CrAs2 (Pnnm)
functional: PBEsol
remark: not the ground state
average volume per atom: 17 Å³/atom

NbMoSSe3 (P3m1)
functional: r²SCAN+D3(BJ)
average volume per atom: 21 Å³/atom

BaHfN2 (P4/nmm)
functional: r²SCAN+SOC
average volume per atom: 18 Å³/atom

MoNbS2Se2 (Amm2)
functional: BEEF-vdW
average volume per atom: 22 Å³/atom

A15 V3Ir, under biaxial strain of +3.6% in the (111) plane
functional: PET-OMAD-S (machine-learned potential)
average volume per atom: 14 Å³/atom
measured: unstrained V3Ir (Pm-3n): volume 13.70 Å³/atom (diffraction)

TiW2Ir (P42/mmc)
functional: LDA
average volume per atom: 15 Å³/atom

LaYCo (Immm)
functional: r2SCAN
average volume per atom: 26 Å³/atom

ordered Ga0.5Al0.5As0.5Sb0.5 (P3m1)
functional: PBEsol
average volume per atom: 26 Å³/atom

Ti2Ru6B (Fm-3m)
functional: HSE12
average volume per atom: 13 Å³/atom

4H-ZnS (P63mc), under biaxial strain of +2.4% in the (0001) plane
functional: PBEsol
average volume per atom: 20 Å³/atom
measured: unstrained ZnS (4-layer polytype, P63mc): volume 19.81 Å³/atom (diffraction)

Cd6SSe4Te (P3m1)
functional: Stillinger-Weber (force field)
average volume per atom: 28 Å³/atom

Ba2SeH2 (P-3m1), external pressure of 8 GPa
functional: mBEEF
average volume per atom: 23 Å³/atom

Ni5Si (Cmmm)
functional: PET-OMat-S (machine-learned potential)
average volume per atom: 11 Å³/atom

V3W2 (Fmmm)
functional: GAM
average volume per atom: 14 Å³/atom

chalcopyrite CuInSe2, external pressure of 4 GPa
functional: r2SCAN
average volume per atom: 23 Å³/atom
measured: CuInSe2 (I-42d) at ambient pressure: volume 24.29 Å³/atom (diffraction)

TiPd2 (I4/mmm), +2% [100] uniaxial strain
functional: EAM (force field)
average volume per atom: 16 Å³/atom

FeRh2In (R-3m), under biaxial strain of -1% in the (0001) plane
functional: r2SCAN
remark: not the ground state
average volume per atom: 15 Å³/atom

ZrNb3C2N2 (P3m1)
functional: HSE06
average volume per atom: 11 Å³/atom

Ga3Al2Sb5 (C2)
functional: PBEsol
average volume per atom: 29 Å³/atom

Mo5W (P4/mmm)
functional: r²SCAN+SOC
average volume per atom: 16 Å³/atom

BeCu2Br4 (I-42m)
functional: HSE06
average volume per atom: 25 Å³/atom

Zr2WN (P63/mmc)
functional: HSE06
average volume per atom: 16 Å³/atom

InSbSeTe2 (C2/m)
functional: rVV10
average volume per atom: 32 Å³/atom

MgY2Ag (P4/mmm)
functional: r2SCAN
average volume per atom: 26 Å³/atom